{"compound": "ZnS", "space_group": "P3m1, No. 156", "method": "LDA", "calculated electronic band gap [eV]": 1.9, "measured": "ZnS (zinc blende, F-43m): band gap 3.7 eV"}
{"compound": "Ga2AlB2P5", "space_group": "R3m, No. 160", "method": "PET-MAD-S 1.6 (machine-learned potential)", "remark": "without LO-TO splitting", "top zone-centre optical mode [cm⁻¹]": 755}
{"compound": "Fe2Co2Cu5Au3", "space_group": "Cm, No. 8", "system": "fixed Fe2Co2Ni5Au3 cell", "method": "PBEsol", "average nearest-neighbor distance [Å]": 2.470, "mean Cu-site bond distance (CN = 12) [Å]": 2.590}
{"compound": "MgSiO3 post-perovskite", "space_group": "Cmcm, No. 63", "system": "(001)-plane biaxial strain: -1%", "method": "r²SCAN", "spectral reflectance at 589 nm [%]": 7.544, "index of refraction at 589 nm": 1.757, "imaginary refractive index (589 nm)": 0.000, "index of refraction at 193 nm": 1.966, "imaginary refractive index (193 nm)": 0.038, "measured": "unstrained MgSiO3 (enstatite (orthorhombic)): refractive index 1.65 (at 589 nm, single value)"}
{"compound": "SnPtS4", "space_group": "Pma2, No. 28", "method": "PET-OMat-S (machine-learned potential)", "aggregate shear-wave velocity VS [km/s]": 2.245, "θD^el [K]": 261.4}
{"compound": "thortveitite-type Sc2Ge2O7", "system": "pressurized to 3 GPa", "method": "PBEsol", "median photon energy of the optical transitions [eV]": 8.635}
{"compound": "NaBaZnSb", "space_group": "F-43m, No. 216", "method": "r²SCAN", "Poisson's ratio (Hill)": 0.323, "longitudinal wave velocity of the polycrystalline aggregate [km/s]": 2.963, "aggregate shear-wave velocity VS [km/s]": 1.515, "θD^el [K]": 159.8}
{"compound": "Ga4AlInN6", "space_group": "R3", "method": "r2SCAN+rVV10", "volume per atom [Å³ per atom]": 12}
{"compound": "Ag2CuSiSTe3", "space_group": "Cm, No. 8", "method": "PET-MAD-S 1.6 (machine-learned potential)", "volume per atom [Å³ per atom]": 26}
{"compound": "Ta2Nb7", "space_group": "C2/m", "system": "at 8 GPa", "method": "r²SCAN", "volume per atom [Å³ per atom]": 17}
{"compound": "CrB-type ZrSi", "system": "+1.5% strain applied along the [100] axis", "method": "PET-OMAD-S (machine-learned potential)", "volume per atom [Å³ per atom]": 17, "measured": "unstrained ZrSi (Cmcm): volume 17.49 Å³/atom (diffraction)"}
{"compound": "ReFe", "space_group": "C2/m", "method": "RPA@r2SCAN", "remark": "doubtful: it includes the strain energy of another functional's geometry", "formation energy [eV atom⁻¹]": 0.1}
{"compound": "Na2SnI4", "space_group": "Cmmm", "method": "WC", "B0 [GPa]": 11}
{"compound": "6H-SiC", "system": "+3.6% shear, axes [11-20] and [1-100]", "method": "HSE06", "average nearest-neighbor distance [Å]": 1.869, "shortest Si nearest-neighbour distance [Å]": 1.868, "d_max from Si to its first coordination shell [Å]": 1.895}
{"compound": "CrN2", "space_group": "P63/mmc, No. 194", "method": "PBEsol", "calculated electronic band gap [eV]": 0.8}
{"compound": "PbSnSeTe", "space_group": "Pmm2, No. 25", "system": "(001)-plane biaxial strain: -1.2%", "method": "PET-MAD-S 1.6 (machine-learned potential)", "energy difference ΔE with respect to the unstrained lattice [meV/atom]": 2.139, "direction-averaged in-plane stress σip (positive for tension) [GPa]": -0.912}
{"compound": "TiSnPtS6", "space_group": "P3m1, No. 156", "system": "(0001)-plane biaxial strain: -0.8%", "method": "TASK", "calculated electronic band gap [eV]": 0.7}
{"compound": "Cd2SnCuO4", "space_group": "Imm2", "method": "PBEsol", "volume per atom [Å³ per atom]": 15}
{"compound": "HfZr2N", "space_group": "Cmc21", "system": "-1.5% biaxial strain in the (010) plane", "method": "r²SCAN", "d_max from N to its first coordination shell [Å]": 2.328, "ε⊥ (normal to the (010) plane) [%]": 1.123}
{"compound": "MgZnSn2As4", "space_group": "Fmm2, No. 42", "method": "HSE06", "calculated electronic band gap [eV]": 0.6}
{"compound": "Ag6Au2In", "space_group": "Immm, No. 71", "method": "r²SCAN", "calculated electronic band gap [eV]": 0.0}
{"compound": "TaCoIrAl5", "space_group": "P2, No. 3", "system": "Pmm2-ordered", "method": "PBEsol", "volume per atom [Å³ per atom]": 14}
{"compound": "Mn2Ni5Si", "space_group": "Pbam, No. 55", "method": "MACE-MPA-0 (machine-learned potential)", "B0 [GPa]": 181}
{"compound": "AlRuNi2C", "space_group": "P4/mmm, No. 123", "method": "AM05", "calculated electronic band gap [eV]": 0.0}
{"compound": "CuTa2O6", "space_group": "Cmmm", "method": "SevenNet-l3i5 (machine-learned potential)", "volume per atom [Å³ per atom]": 12}
{"compound": "RbK4CuSb2", "space_group": "R-3m, No. 166", "method": "PBEsol", "elastic stiffness c13 [GPa]": 4.88, "elastic stiffness c33 [GPa]": 42.66, "elastic stiffness c44 [GPa]": 1.41, "Poisson's ratio (Hill)": 0.354}
{"compound": "Mn2CoSi", "space_group": "I4/mmm, No. 139", "method": "r²SCAN", "remark": "doubtful", "magnetization M [μ_B/atom]": 0.8}
{"compound": "ScMnPt2", "space_group": "P4/mmm", "method": "WC", "density of states N(E) averaged over approximately EF ± 0.2 eV [states/eV per atom]": 0.419, "mean Fermi velocity ⟨vF⟩ [10⁵ m/s]": 4.177, "spin polarisation near the Fermi level [%]": -85.35, "maximum spin magnetic moment on a single atom [μ_B]": 3.466, "orbital moment m_orb of the most strongly magnetic element [μ_B]": 0.048}
{"compound": "Sb2O3", "space_group": "Cmcm", "method": "rev-vdW-DF2", "volume per atom [Å³ per atom]": 17, "measured": "Sb2O3 (Fd-3m): volume 17.17 Å³/atom (diffraction)"}
{"compound": "La2Rh4PdBi3", "space_group": "P-4m2, No. 115", "method": "PBEsol", "elastic stiffness c33 [GPa]": 149.3, "elastic stiffness c44 [GPa]": 31.18, "Poisson's ratio (Hill)": 0.387, "longitudinal wave velocity of the polycrystalline aggregate [km/s]": 3.683, "aggregate shear-wave velocity VS [km/s]": 1.583, "θD^el [K]": 191.4}
{"compound": "Rb3CrTe4", "space_group": "I-43m, No. 217", "method": "PBEsol", "volume per atom [Å³ per atom]": 39}
{"compound": "Nb4Pd3", "space_group": "P6/mmm", "method": "PBEsol", "frequency of the lowest Γ-point optical mode (negative values denote imaginary frequencies) [cm⁻¹]": 90.83}